Computed values

## zircon dysprosium vanadate
vdW-DF2 results
unit-cell edge length a: 7.273 angstrom
lattice constant c: 6.441 angstrom
measured: a = 7.143, c = 6.313 Å (zircon)

## CoB (Pnma)
vdW-DF-cx results
unit-cell edge length a: 5.109 angstrom
b: 3.060 angstrom
lattice constant c: 3.896 angstrom
measured: a = 5.25, b = 3.042, c = 3.956 Å (powder X-ray diffraction, on the paper's own axes)

## Bi4 Ge1 Te7 (P-3m1)
r²SCAN results
unit-cell edge length a: 4.383 angstrom
lattice constant c: 25.077 angstrom
measured: a = 4.36 Å (GeSb4Te7 type, trigonal)

## CeNi2Al3 (P6/mmm)
vdW-DF2 results
unit-cell edge length a: 5.395 angstrom
lattice constant c: 4.102 angstrom
measured: a = 5.28, c = 4.04 Å (CaCu5 type superstructure)

## CsGdHgSe3 (Cmcm)
rVV10 results
unit-cell edge length a: 4.344 angstrom
b: 15.841 angstrom
lattice constant c: 11.248 angstrom
measured: a = 4.276, b = 15.877, c = 11.114 Å (153 K, diffraction, on the paper's own axes)

## Al1 C3 Ta4 (P6₃/mmc)
AM05 results
unit-cell edge length a: 3.103 angstrom
lattice constant c: 24.088 angstrom
measured: a = 3.09, c = 23.71 Å (β, 413 MAX phase)

## monoclinic gallium(III) sulfide (Cc)
r2SCAN+rVV10 results
unit-cell edge length a: 11.124 angstrom
b: 6.401 angstrom
lattice constant c: 7.024 angstrom
β: 121.02 degrees
measured: a = 11.117 Å (monoclinic ordered metal-deficient zinc blende, Cc setting, powder XRD, on the paper's own axes)

## B2 IrAl
revPBE results
unit-cell edge length a: 3.027 angstrom
measured: a = 2.983 Å (powder)

## Sc5 Si3 (P6₃/mcm)
revPBE results
unit-cell edge length a: 7.940 angstrom
lattice constant c: 5.873 angstrom
measured: a = 7.861, c = 5.812 Å (Mn5Si3 type)

## Au1 In2 (Fm-3m)
revPBE results
unit-cell edge length a: 6.753 angstrom
measured: a = 6.51 Å (CaF2 type)

## KV2O4(IO3)3 (Ima2)
HSE06 results
unit-cell edge length a: 13.723 angstrom
b: 10.465 angstrom
lattice constant c: 8.224 angstrom
measured: a = 14.136, b = 10.201, c = 8.064 Å (293 K, diffraction, on the paper's own axes)

## indium hydroxide (R-3)
r2SCAN+D3 results
unit-cell edge length a: 11.283 angstrom
lattice constant c: 6.834 angstrom

## GdAgGe (P-62m)
vdW-DF3-opt2 results
unit-cell edge length a: 7.166 angstrom
lattice constant c: 4.223 angstrom
measured: a = 7.17, c = 4.241 Å (hexagonal ZrNiAl-type, single crystal, 300 K, powder XRD)

## YbP (Fm-3m)
PBE+D3 results
unit-cell edge length a: 5.527 angstrom
measured: a = 5.554 Å (NaCl type)

## CaCl2-type calcium bromide (Pnnm)
HSE06 results
unit-cell edge length a: 6.634 angstrom
b: 6.909 angstrom
lattice constant c: 4.376 angstrom
measured: a = 6.584, b = 6.871, c = 4.342 Å (diffraction, on the paper's own axes)

## BiSeI (Pnma)
optB88-vdW results
unit-cell edge length a: 8.821 angstrom
b: 4.258 angstrom
lattice constant c: 10.801 angstrom
measured: a = 8.697, b = 4.221, c = 10.574 Å (293 K, diffraction, on the paper's own axes)

## CsCl-type TiCo
vdW-DF3-opt2 results
unit-cell edge length a: 2.955 angstrom
measured: a = 2.991 Å

## Ba1 O8 Se1 V2 (Pnma)
BLYP results
unit-cell edge length a: 14.403 angstrom
b: 5.467 angstrom
lattice constant c: 9.609 angstrom
measured: a = 13.929, b = 5.379, c = 8.985 Å (296 K, diffraction, on the paper's own axes)

## antifluorite lithium telluride
AM05 results
unit-cell edge length a: 6.491 angstrom
measured: a = 6.517 Å

## La3Ni (Pnma)
HSEsol results
unit-cell edge length a: 7.047 angstrom
b: 10.153 angstrom
lattice constant c: 6.603 angstrom

## schreibersite (triiron phosphide)
r²SCAN results
unit-cell edge length a: 9.115 angstrom
lattice constant c: 4.377 angstrom
measured: a = 9.1, c = 4.45 Å (tetragonal)

## rutile tin dioxide
PBEsol results
unit-cell edge length a: 4.770 angstrom
lattice constant c: 3.211 angstrom
measured: a = 4.747, c = 3.191 Å (tetragonal)

## Rh2 Sn1 V1 (I4/mmm)
SCAN results
unit-cell edge length a: 4.087 angstrom
lattice constant c: 7.199 angstrom
measured: a = 4.062, c = 7.291 Å (diffraction)

## LiYF4 (I41/a)
HSE06 results
unit-cell edge length a: 5.178 angstrom
lattice constant c: 10.743 angstrom
measured: a = 5.168, c = 10.736 Å (scheelite, single crystal)

## hcp Ru (P63/mmc)
PBE+D3 results
unit-cell edge length a: 2.699 angstrom
lattice constant c: 4.262 angstrom
measured: a = 2.706, c = 4.282 Å (close-packed hexagonal)

## luberoite (Pt₅Se₄)
revTPSS results
unit-cell edge length a: 6.571 angstrom
b: 4.631 angstrom
lattice constant c: 11.168 angstrom
β: 101.23 degrees
measured: a = 6.584, b = 4.602, c = 11.1 Å (single crystal, X-ray diffraction, on the paper's own axes)

## α-calcium tetraborate
r²SCAN results
unit-cell edge length a: 7.812 angstrom
b: 9.880 angstrom
lattice constant c: 14.395 angstrom
β: 121.37 degrees

## Mg3Al2Si3O12 (Ia-3d)
revPBE+D3 results
unit-cell edge length a: 11.469 angstrom
measured: a = 11.454 Å (garnet, synthetic, anhydrous)

## barium manganese arsenide (I4/mmm)
MS2 results
unit-cell edge length a: 4.108 angstrom
lattice constant c: 13.320 angstrom
measured: a = 4.168, c = 13.468 Å (tetragonal ThCr2Si2-type, 300 K, neutron powder diffraction)

## iridium triarsenide (Im-3)
r2SCAN+D4 results
unit-cell edge length a: 8.486 angstrom
measured: a = 8.467 Å

## defect chalcopyrite cadmium indium telluride (I-4)
MS2 results
unit-cell edge length a: 6.296 angstrom
lattice constant c: 12.499 angstrom
measured: a = 6.205, c = 12.41 Å (defect chalcopyrite, 298 K)

## sodium indate (R-3m)
PBE+D3 results
unit-cell edge length a: 3.256 angstrom
lattice constant c: 16.343 angstrom
measured: a = 3.235 Å (rhombohedral delafossite, hexagonal setting)